{"formula": "monoclinic BGaInP₃", "sg": "Cm, no. 8", "xc": "LDA", "electron effective mass m* [mₑ]": 0.34}
{"formula": "hexagonal AlC₂Nb₂Ti", "sg": "P6₃/mmc, no. 194", "xc": "PET-MAD-S 1.6 (machine-learned potential)", "lowest ω_opt(Γ) (< 0 if imaginary) [cm⁻¹]": 76.75}
{"formula": "trigonal AgH₆InRu", "sg": "P312, no. 149", "xc": "r2SCAN", "V/N [Å3/atom]": 10.1}
{"formula": "orthorhombic Pb₄SSe₂Te", "sg": "Cmmm, no. 65", "xc": "r2SCAN", "remark": "doubtful", "hole effective mass (harmonic mean over directions) [mₑ]": 0.134}
{"formula": "RbMgRhH6", "sg": "F-43m", "xc": "PBEsol", "remark": "doubtful: two programs disagree under PBEsol", "lowest ω_opt(Γ) (< 0 if imaginary) [cm⁻¹]": -119.4}
{"formula": "TeO2", "sg": "Pmc21", "xc": "r2SCAN+rVV10", "V/N [Å3/atom]": 14.9, "experiment": "TeO2 (P41212): volume = 14.66 Å³/atom (diffraction)"}
{"formula": "wurtzite beryllium selenide", "xc": "mBEEF", "theoretical electronic band gap [eV]": 4.06, "experiment": "BeSe (adamantine, F-43m): band gap = 4.3 eV (300 K)"}
{"formula": "cubic Lu₃Ni₄Sb₄Y", "sg": "P4̄3m, no. 215", "xc": "r2SCAN", "V/N [Å3/atom]": 20.4}
{"formula": "tetragonal Co₂NbRh", "sg": "P4/mmm, no. 123", "xc": "PBEsol", "second-order elastic constant C13 [GPa]": 189.8, "second-order elastic constant C33 [GPa]": 405.4, "second-order elastic constant C44 [GPa]": 189.3, "Poisson's ratio νH in the Hill approximation": 0.265, "aggregate compressional wave velocity VP [km/s]": 6.681, "polycrystalline transverse sound velocity [km/s]": 3.776}
{"formula": "Nb2Ni4Al3Ge3", "sg": "I4/mmm", "xc": "PBEsol", "ΔHf [eV/atom]": -0.37}
{"formula": "tetragonal C₄HfNbTi₂", "sg": "P4mm, no. 99", "xc": "PET-MAD-S 1.6 (machine-learned potential)", "ΔHf [eV/atom]": -0.98}
{"formula": "tetragonal AgCl₄MgRb", "sg": "I4mm, no. 107", "xc": "HSE06", "theoretical minimum direct energy gap [eV]": 4.461, "hole effective mass (harmonic mean over directions) [mₑ]": 2.419}
{"formula": "cubic F₆PtTl₂", "sg": "Fm3̄m, no. 225", "xc": "HSE06", "theoretical minimum direct energy gap [eV]": 4.327}
{"formula": "cubic F₆Ga₂MoNa", "sg": "Fm3̄m, no. 225", "xc": "HSE06", "remark": "without LO-TO splitting", "maximum zone-center phonon frequency (no LO-TO splitting) [cm⁻¹]": 550}
{"formula": "orthorhombic AsGa₂In₂N₃", "sg": "Pmm2, no. 25", "case": "biaxially strained by +3.6% in the (010) plane, cell otherwise fixed", "xc": "HSE03", "D(E) averaged from about 0.2 eV below to about 0.2 eV above EF [states/eV per atom]": 0.091, "strain energy per atom [meV atom⁻¹]": 34.23, "half-trace of the in-plane stress tensor (compression negative) [GPa]": 8.870}
{"formula": "orthorhombic MgO₂Rb₂", "sg": "Ibam, no. 72", "xc": "HSE06", "lowest ω_opt(Γ) (< 0 if imaginary) [cm⁻¹]": 49.77}
{"formula": "hexagonal HfSTe", "sg": "P6̄m2, no. 187", "xc": "v2-sregTM", "theoretical electronic band gap [eV]": 0.00}
{"formula": "orthorhombic Ir₂Y₂Zn", "sg": "Immm, no. 71", "xc": "PBEsol", "aggregate compressional wave velocity VP [km/s]": 4.235, "polycrystalline transverse sound velocity [km/s]": 2.035, "Debye temperature (elastic) [K]": 253.2}
{"formula": "cubic Ba₂MnO₆Te", "sg": "Fm3̄m, no. 225", "case": "under biaxial strain of +0.75% in the (001) plane", "xc": "PBE0", "remark": "not the ground state", "V/N [Å3/atom]": 14.0, "experiment": "unstrained Ba2MnO6Te (Fm-3m): volume = 13.91 Å³/atom (diffraction)"}
{"formula": "hexagonal Ag₆InSn", "sg": "P6̄m2, no. 187", "xc": "HSE06", "ΔHf [eV/atom]": -0.05}
{"formula": "zinc-blende magnesium selenide", "sg": "F4̄3m, no. 216", "case": "under biaxial strain of +2.4% in the (111) plane", "xc": "r2SCAN+D3(BJ)", "V/N [Å3/atom]": 26.6}
{"formula": "orthorhombic CdI₄Na₂", "sg": "Cmmm, no. 65", "xc": "PBEsol", "ΔHf [eV/atom]": -1.13}
{"formula": "orthorhombic AlAs₃Ga₃P", "sg": "Pmm2, no. 25", "case": "under biaxial strain of -3% in the (001) plane", "xc": "GFN1-xTB (tight binding)", "strain energy per atom [meV atom⁻¹]": 12.36, "half-trace of the in-plane stress tensor (compression negative) [GPa]": -3.029}
{"formula": "Sn3Ge5", "sg": "P-4m2", "case": "-1.5% biaxial strain in the (110) plane", "xc": "r2SCAN", "out-of-plane strain normal to (110) [%]": 1.231}
{"formula": "monoclinic Al₆NbTa", "sg": "C2/m, no. 12", "xc": "HISS", "theoretical electronic band gap [eV]": 0.00}
{"formula": "cubic Ir₇Rh", "sg": "Fm3̄m, no. 225", "xc": "MS2", "V/N [Å3/atom]": 13.9}
{"formula": "NiAs-type aluminum arsenide", "case": "under biaxial strain of +1.2% in the (0001) plane", "xc": "r2SCAN-L", "D(E) averaged from about 0.2 eV below to about 0.2 eV above EF [states/eV per atom]": 0.156, "average vF [10⁵ m/s]": 7.164, "strain energy per atom [meV atom⁻¹]": 2.215, "half-trace of the in-plane stress tensor (compression negative) [GPa]": 2.179}
{"formula": "tetragonal GaNi₂Pd", "sg": "P4/mmm, no. 123", "xc": "HSE03", "remark": "doubtful: it relaxed to a cell whose proportions differ from the given one's by over 8%", "lowest ω_opt(Γ) (< 0 if imaginary) [cm⁻¹]": 112.3}
{"formula": "cubic Rh₇Ru", "sg": "Fm3̄m, no. 225", "xc": "r2SCAN", "mass density [g/cm3]": 12.46, "average nearest-neighbor distance [Å]": 2.685, "unit cell dimension a [Å]": 7.594, "average distance from the Rh site to its 12 nearest neighbors [Å]": 2.685}
{"formula": "cubic IrMnTe", "sg": "F4̄3m, no. 216", "xc": "PBEsol", "total magnetic moment per atom [μB/atom]": 1.33}
{"formula": "orthorhombic IrNiSr", "sg": "Imma, no. 74", "xc": "HSE06", "lowest ω_opt(Γ) (< 0 if imaginary) [cm⁻¹]": 82.62}
{"formula": "monoclinic F₄InSc", "sg": "C2/c, no. 15", "xc": "PBEsol", "static dielectric constant κ": 20.2}